Calculated properties

NaBC [P-6m2], interstitial H | r2SCAN, against HSE06's band edges | defect's donor level, below the conduction-band bottom: 0.35 eV | defect's acceptor level, above the valence-band top: 0.57 eV | defect's deepest level, from the nearer band edge: 0.35 eV | formation energy of interstitial H⁺ at the valence-band top: 1.64 eV
GeS [P213] | r2SCAN+rVV10 | calculated least direct gap: 2.14 eV [observed: GeS (Pnma): smallest direct gap 1.6 eV (single crystal, room-temperature absorption)]
ordered In0.3Al0.7Sb(051) surface [C222, no. 21] | r2SCAN+rVV10 | ionization potential: 5.01 eV
Co2FeSi (cobalt iron silicide) [Fm-3m, no. 225], (110) facet | r2SCAN (remark: on (110), O next to Fe, H to Co and Fe) | barrier to splitting gaseous H2O in r2SCAN: 0.16 eV | barrier to splitting adsorbed H2O in r2SCAN: 0.68 eV | transition-state energy for splitting H2O in r2SCAN: 0.16 eV
Cs2NaLi4SbTe2(001) surface [I4/mmm, no. 139] | DD-RSH-CAM, as a correction to r2SCAN+rVV10 | ionisation energy by DD-RSH-CAM: 1.72 eV | electron affinity by DD-RSH-CAM: -0.68 eV
Eu3FeO6 [Cmc21], interstitial O | r2SCAN+U | binding energy of one added O atom: -0.71 eV | volume that one added O atom takes up: 10.9 Å³ | change of the cell's net moment with one O atom added: 0.00 μB | size of the change of volume on adding one O atom: 10.9 Å³
W2Tc6ZnSi15 (tungsten technetium zinc silicide) [I4mm, no. 107] | r2SCAN | energy of formation: -0.40 eV per atom
Ag2SbAsO6 [Imma] | r2SCAN | density: 6.82 g/cm³ | energy above competing phases: 42 meV/atom | cohesive energy: 3.85 eV/atom
half-Heusler ErNiSb(100) surface | r2SCAN+rVV10 (remark: 4f levels left out) | semilocal electron affinity: 3.41 eV | semilocal ionisation energy: 3.79 eV
CsPd2Sn [Pmmn] | r2SCAN | net moment: 0.00 μB per atom
zirconium tungstate [C2, no. 5] | r2SCAN+rVV10 | bulk modulus: 86 GPa [observed: ZrW2O8 (alpha, cubic, P213): bulk modulus 75.5 GPa (single crystal, 300 K, pulse-echo ultrasound)]
tetragonal Ba2YCu3O6 [P4/mmm] | r2SCAN+U | net moment: 0.00 μB per atom
CsK4Zr8W52Bi8 [P4/mmm] | r2SCAN+rVV10 | volume: 23.1 Å³ per atom
Mg3Sb2As2O6F6 [Fmm2] | G0W0 with spin-orbit coupling | calculated band gap: 6.12 eV
ordered W0.5Mo0.5(112) surface [Cmmm, no. 65] | r2SCAN | surface energy: 3.50 J/m²
arsenious sulfide [P6_3cm, no. 185] | r2SCAN+rVV10, without spin-orbit coupling, over all directions | mean electron mass: 0.97 electron masses
Sc5O7 [C2/m], (31-1) surface | r2SCAN+rVV10 | surface energy: 1.52 J/m²
B9C2N9 [Cm, no. 8], scheme: MBD, parts: layers | HSE06+TS (on r2SCAN+rVV10's structures) | exfoliation energy in HSE06+TS: 32.9 meV/Å²
CsTl2Bi2Ta3O12 [R-3m, no. 166] | r2SCAN | volume: 19.4 Å³ per atom
Lu3CuS5 (lutetium copper sulfide) [P2/m, no. 10] | r2SCAN+rVV10 | density: 6.36 g/cm³ | energy above competing phases: 55 meV/atom | cohesive energy: 5.62 eV/atom
YSc3Zr10O26 (yttrium scandium zirconium oxide) [P-1, no. 2] | r2SCAN+rVV10 | density: 5.59 g/cm³ | energy above competing phases: 35 meV/atom | cohesive energy: 7.57 eV/atom
V7SiO20(100) surface [P-1, no. 2], on: anion | r2SCAN+U | adsorption energy of H on an anion: -2.94 eV
Hf2AlC (hafnium aluminum carbide) [Cmcm, no. 63] | r2SCAN | shear modulus: 113 GPa | Young's modulus: 273 GPa
Mg3Ni4MnO8 (magnesium nickel manganese oxide) [I4/mmm, no. 139] | r2SCAN+U | energy of formation: -2.00 eV per atom
Gd6CmO12 [R-3] | r2SCAN (remark: the magnetic order is undecided) | largest atomic moment: 6.83 μB | magnetisation: 0.00 T | lead of parallel spins over the best other order: -1 meV per magnetic atom
ruthenium tetraoxide [I-43m, no. 217] | r2SCAN | bulk modulus: 7 GPa
Ti8C3N4 [P4_332, no. 212], dilute Cu solute | r2SCAN | heat of solution of Cu: 3.36 eV | heat of solution of Cu at saturation: 3.36 eV | change of volume by one atom of Cu: 0.0 Å³ | excess of the heat at saturation over that from the element: 0.00 eV
B2 HfOs | r2SCAN | bulk modulus: 236 GPa
CsRb3Cd4Cl12 [P-62c], no spin | r2SCAN+rVV10 | energy of formation: -1.81 eV per atom
K-Au-In-Pb compound KAuIn3Pb [Cmcm, no. 63] | r2SCAN | energy of formation: -0.28 eV per atom
MgSc4Al6O16 (magnesium scandium aluminum oxide) [P2/c, no. 13] | r2SCAN | net moment: 0.00 μB per atom
Mg30CoFeO32 (magnesium cobalt iron oxide) [P4/mmm, no. 123], point defect V_O^{×} | r2SCAN+U | change of the net moment by a vacancy: 0.00 μB